Calculations on CuPS3 (P42/mnm) with r2SCAN meta-GGA yield a V/N of 21 A^3/atom.

Calculations on Ba3Lu4O9 (R32) with r2SCAN meta-GGA yield a V/N of 16 A^3/atom. Experimentally, Ba3Lu4O9 (R3) has a volume of 16.24 Å³/atom (diffraction).

Calculations on ErAlO3 (Cmcm) with r2SCAN meta-GGA yield a V/N of 10 A^3/atom.

Calculations on MnSeI (C2/m) with r²SCAN+rVV10 yield a V/N of 27 A^3/atom.

Calculations on HgCH4 (P21/m) with r²SCAN+D4 yield a V/N of 13 A^3/atom.

With r2SCAN meta-GGA, we obtain for NiPt2Al2 (P4/m) a V/N of 14 A^3/atom.

With r2SCAN meta-GGA, we obtain for Ni3VS4 (C2/m) a V/N of 14 A^3/atom.

With r2SCAN meta-GGA, we obtain for RbCu4TeS2 (P4/mmm) a V/N of 20 A^3/atom.

With GGA-PBE, we obtain for NbBe12 (I4/mmm) a V/N of 9 A^3/atom.

With r2SCAN meta-GGA, we obtain for Lu2Os2Rh3B4 (Fmmm) a V/N of 13 A^3/atom.

Calculations on Zr5Pb3 (P63/mcm) with r2SCAN meta-GGA yield a V/N of 24 A^3/atom. As measured, it has a volume of 23.04 Å³/atom (diffraction).

With r²SCAN+rVV10, we obtain for tetragonal CsPbBr3 a V/N of 40 A^3/atom. In experiments on CsPbBr3 (Pnma), the volume is 39.66 Å³/atom (293 K, diffraction).

With r²SCAN+rVV10, we obtain for La3O2NBr2 (P3m1) a V/N of 23 A^3/atom.

With GGA-PBE, we obtain for La2MgHfO6 (Fm-3m) a V/N of 13 A^3/atom.

Calculations on SrPbS2 (P4/mmm) with r²SCAN+rVV10 yield a V/N of 27 A^3/atom.

With r2SCAN meta-GGA, we obtain for Hf3Co2RhAs3 (P3m1) a V/N of 17 A^3/atom.